Calculated properties

Calculations on HfGeSi2O8 (space group C2/m) with PET-MAD-S 1.6 (machine-learned potential) yield a volume of 9.3 Å^3/atom.
Calculations on LaNi3Pb2 (space group #191) (at 1.5 GPa) with PBE yield a dilatation ΔV/V of -1.690 %.
When Pb2O3 (P21/c) is measured, the formation enthalpy is -491.7 kJ/mol (298 K). Calculations on Pb2O3 (space group P21/c) with MACE-MPA-0 (machine-learned potential) yield a formation energy from the elements of -1.13 eV atom⁻¹.
With SevenNet-0 (machine-learned potential), we obtain for BiRuTi2O6 (space group #146) an elastic tensor component C44 of 36.14 GPa, an isotropic Poisson ratio (VRH) of 0.385, a v_L (polycrystal) of 4.870 km/s, a transverse sound velocity v_t of the polycrystalline aggregate of 2.103 km/s and a Debye temperature Θ_D from the average sound velocity of 311.9 K.
Calculations on LiCH3Se3 (space group #33) with r2SCAN+D4 yield a CBM effective mass of 4.46 mₑ.
With PBEsol, we obtain for YLuO3 (space group #194) (uniaxially strained by -2.4% along [0001]) a lattice constant a of 3.657 Å, a lattice parameter c of 12.31 Å, a calculated density of 7.264 g/cm3, an average nearest-neighbor distance of 2.164 Å, a distance from lutetium to the closest atom in its first coordination shell of 2.112 Å and a distance from lutetium to the furthest atom in its first coordination sphere of 2.145 Å.
Experiment gives unstrained MgCO3 (R-3c) a volume of 9.31 Å³/atom (diffraction). With PBE, we obtain for magnesite (MgCO3) (space group #167) (uniaxially strained by +1.2% along [11-20]) a volume of 9.7 Å^3/atom.
With PBE, we obtain for Li3SrAlTe4 (space group #215) a calculated smallest valence-to-conduction band gap at the same k-point of 1.428 eV.